Calculated properties

[MACE-MPA-0 (machine-learned potential)] B4NbW in R3m, SL with (m, n) = (1, 1): volume = 10 Å³ per atom
[SevenNet-0 (machine-learned potential)] AlCoNiRu in P4/mmm, SL with (m, n) = (2, 2): volume = 12 Å³ per atom
[PBEsol] NiAs-type titanium monosulfide: volume = 14 Å³ per atom; vs lab value: volume = 15.18 Å³/atom (diffraction)
[PET-OMat-S (machine-learned potential)] Ba4Pt2CuAu in R3m, 1 + 1 superlattice: volume = 39 Å³ per atom